We ran HSE06+D3 on orthorhombic MgCaSi (No. 62) and found that its computed smallest direct band-gap energy Eg,dir is 0.20 eV. As measured, it has a band gap of 0.26 eV (photoemission). When zircon-type CrYO4 is calculated with PBEsol, the unit-cell parameter a is 7.087 Å and the lattice parameter c is 6.199 Å. In experiments on it, a = 7.089, c = 6.281 Å (zircon, 300 K, powder XRD).